{"compound": "tetragonal PbCdS2", "space_group": "I4/mcm, #140", "method": "r²SCAN", "computed Eg [eV]": 0.37}
{"compound": "trigonal CdPbSeTe", "space_group": "P3m1, #156", "system": "in the CdHgSeTe lattice", "method": "GGA-PBEsol", "remark": "doubtful: so small a gap may close between the k-points", "computed Eg [eV]": 0.09}
{"compound": "tetragonal BiOCl", "space_group": "P4/nmm", "system": "+2% uniaxial strain along [001], other dimensions held", "method": "HSE06@PBE", "computed Eg [eV]": 3.60, "experiment": "unstrained BiOCl (matlockite (PbFCl type), P4/nmm): band gap 3.4 eV (approximate)"}
{"compound": "hexagonal Ti2PBr", "space_group": "P-6m2, #187", "system": "ε_biax = +2% in the (0001) plane", "method": "DFT-LDA", "computed Eg [eV]": 0.00}
{"compound": "trigonal CdSiCSe", "space_group": "P3m1, #156", "method": "GGA-PBEsol", "computed Eg [eV]": 0.00}
{"compound": "tetragonal Mg3Ag13", "space_group": "P4mm, #99", "system": "-3% biaxial strain in (001), no Poisson relaxation", "method": "GGA-PBEsol", "computed Eg [eV]": 0.00}
{"compound": "orthorhombic Mg2CdZn3O6", "space_group": "Pmmm, #47", "system": "ε_biax = -1.6% in the (001) plane", "method": "GGA-PBEsol", "computed Eg [eV]": 0.90}
{"compound": "trigonal Hf5S2Se8", "space_group": "P3m1, #156", "method": "HSE06@PBE", "computed Eg [eV]": 1.01, "experiment": "HfS0.4Se1.6 (alloy, CdI2-type layered hexagonal, P-3m1): band gap 1.35 eV (300 K, optical absorption)"}
{"compound": "monoclinic MgZn2O3", "space_group": "Cm, #8", "system": "ε_biax = +0.8% in the (001) plane", "method": "DFT-LDA", "computed Eg [eV]": 1.48, "experiment": "MgZn2O3 (alloy, P63mc): band gap 3.99 eV (film, optical transmission)"}
{"compound": "monoclinic Si2CGe", "space_group": "Cm, #8", "system": "-2.4% [100] uniaxial strain", "method": "DFT-LDA", "computed Eg [eV]": 0.00}
{"compound": "orthorhombic CsPbBr3", "space_group": "Pnma", "method": "PBE0@PBE", "computed Eg [eV]": 4.38}
{"compound": "tetragonal In2GaAlN4", "space_group": "P-42m, #111", "method": "B3LYP", "computed Eg [eV]": 2.21}
{"compound": "monoclinic MgZnGe2O6", "space_group": "C2/c, #15", "system": "in the MgZnSi2O6 lattice", "method": "GGA-PBEsol", "computed Eg [eV]": 2.80}
{"compound": "HfZrO4", "space_group": "Pmmn", "system": "+1.5% biaxial strain in the (001) plane, other dimensions held", "method": "PBE0@PBE", "computed Eg [eV]": 6.75}
{"compound": "GeSb2Se4", "system": "free-standing 2D crystal", "method": "HSE", "computed Eg [eV]": 0.42}
{"compound": "tetragonal Cr3MnGaSn", "space_group": "P4mm, #99", "system": "in the Cr3MnGaAl lattice", "method": "GGA-PBE", "computed Eg [eV]": 0.00}
{"compound": "tetragonal FeCoB2", "space_group": "I-4m2, #119", "method": "SCAN", "computed Eg [eV]": 0.00}
{"compound": "triclinic Ge2BiSbTe5", "space_group": "P1, #1", "system": "P1-ordered, unlike-pair fraction 56%", "method": "r²SCAN", "computed Eg [eV]": 0.20}
{"compound": "hexagonal close-packed lanthanum", "system": "+1.2% [11-20] uniaxial strain", "method": "DFT-LDA", "computed Eg [eV]": 0.00, "experiment": "unstrained La (Fm-3m): band gap 0 eV (a metal, no gap)"}
{"compound": "monoclinic zirconium diselenide (ZrSe2)", "space_group": "P21/c, #14", "method": "HSEsol", "computed Eg [eV]": 0.95, "experiment": "ZrSe2 (1T, P-3m1): band gap 1.1 eV"}
{"compound": "tetragonal Cs2Pb2Cl3Br3", "space_group": "P-4m2, #115", "system": "ε_biax = +2% in the (001) plane", "method": "HSE06@PBE", "computed Eg [eV]": 2.30, "experiment": "unstrained CsPbBr1.5Cl1.5 (alloy, Pnma): band gap 2.72 eV"}
{"compound": "monoclinic YScInN3", "space_group": "Cm, #8", "method": "PBEsol0", "computed Eg [eV]": 2.68}
{"compound": "monoclinic InSc3O6", "space_group": "Cm, #8", "method": "GGA-PBE", "computed Eg [eV]": 3.40}
{"compound": "tetragonal B2AsSb", "space_group": "P-4m2, #115", "system": "ε_biax = +2% in the (001) plane", "method": "HSE", "computed Eg [eV]": 1.23}
{"compound": "HfSn3S8", "space_group": "P-4m2", "method": "GGA-PBEsol", "computed Eg [eV]": 0.00}
{"compound": "hexagonal KMnCO3F", "space_group": "P-6m2, #187", "method": "r²SCAN", "remark": "not the ground state", "computed Eg [eV]": 2.88}
{"compound": "rhombohedral Ge2Si3", "space_group": "R-3m, #166", "system": "ε_biax = +1.5% in the (11-20) plane", "method": "DFT-LDA", "remark": "doubtful: the gap is so narrow that the bands may be crossed or inverted", "computed Eg [eV]": 0.14}
{"compound": "Ba4HfSnNb2O12", "space_group": "P4/mmm", "method": "DFT-LDA", "computed Eg [eV]": 0.00}
{"compound": "KNa2AgO2", "space_group": "I4mm", "method": "GW (G₀W₀@PBE)", "computed Eg [eV]": 3.51}
{"compound": "rhombohedral Li2NbBiO6", "space_group": "R-3, #148", "method": "HSE06@PBE", "computed Eg [eV]": 3.01}
{"compound": "orthorhombic Sr2ZrHfO6", "space_group": "Amm2, #38", "method": "HSE06@PBE", "computed Eg [eV]": 5.46}
{"compound": "fluorite-type silica", "space_group": "Fm-3m, #225", "method": "TASK", "computed Eg [eV]": 3.76, "experiment": "SiO2 (phase not stated): band gap 8.8 eV"}